DFT results

1. SnRu2PbO6 (P4/mmm): LDA crystal density 8.853 g/cm3, nearest-neighbor distance averaged over all atoms 2.096 Å, lattice parameter a 3.892 Å, cell parameter along the c axis 7.728 Å, average distance from the Ru site to its 6 nearest neighbors 1.942 Å
2. TlNaI2 (P4/mmm): GGA-PBEsol crystal density 5.954 g/cm3, nearest-neighbor distance averaged over all atoms 3.497 Å, lattice parameter a 4.053 Å, cell parameter along the c axis 8.171 Å, average distance from the Na site to its 8 nearest neighbors 3.473 Å
3. Li3Ti (Pm-3m): GGA-PBEsol crystal density 1.619 g/cm3, nearest-neighbor distance averaged over all atoms 2.920 Å, lattice parameter a 4.130 Å, average distance from the Li site to its 12 nearest neighbors 2.920 Å
4. SnCSi2O8 (Pm): GGA-PBEsol crystal density 4.057 g/cm3, nearest-neighbor distance averaged over all atoms 1.618 Å, lattice parameter a 4.330 Å, b-axis length 2.907 Å, cell parameter along the c axis 10.24 Å, β angle of the conventional unit cell 91.29 °
5. TeSiO4 (Cmmm): GGA-PBEsol crystal density 5.547 g/cm3, nearest-neighbor distance averaged over all atoms 1.863 Å, lattice parameter a 6.664 Å, b-axis length 6.691 Å, cell parameter along the c axis 2.950 Å, average distance from the Si site to its 6 nearest neighbors 1.832 Å
6. Cu2Al3 (P-3m1): GGA-PBE crystal density 4.621 g/cm3, nearest-neighbor distance averaged over all atoms 2.475 Å, lattice parameter a 4.139 Å, cell parameter along the c axis 5.040 Å, average distance from the Cu site to its 11 nearest neighbors 2.635 Å; vs observed: a = 4.106, c = 5.094 Å (powder)
7. GeHf2O6 (C2): GGA-PBE crystal density 4.565 g/cm3, nearest-neighbor distance averaged over all atoms 1.843 Å, lattice parameter a 9.894 Å, b-axis length 6.039 Å, cell parameter along the c axis 6.404 Å, β angle of the conventional unit cell 92.14 °
8. InMgSe2I (P2/m): GGA-PBEsol crystal density 4.959 g/cm3, nearest-neighbor distance averaged over all atoms 2.682 Å, lattice parameter a 4.514 Å, b-axis length 3.926 Å, cell parameter along the c axis 8.167 Å, β angle of the conventional unit cell 101.2 °